DFT results

formula & symmetry & case & functional & result & experimental value \\
\hline
CO2 & Cmce & at 0.5 GPa & rVV10 & volume 13.4 Å^3/atom & CO2 (Pa-3) at ambient pressure: volume = 14.82 Å³/atom (150 K, diffraction) \\
Al4Co5 & I4/mmm & - & HSE12s & average DOS within approximately ±0.2 eV of the Fermi level 0.280 states/eV per atom; spin polarization near the Fermi level -38.21 %; highest spin magnetic moment among all atomic sites 1.973 μ_B & - \\
Ru3PdGa4 & R-3m & - & DFT (r2SCAN) & formation energy -0.45 eV per atom & - \\
Sc4AuAg2Cd & R-3m & - & DFT (LDA) & average DOS within approximately ±0.2 eV of the Fermi level 0.986 states/eV per atom & - \\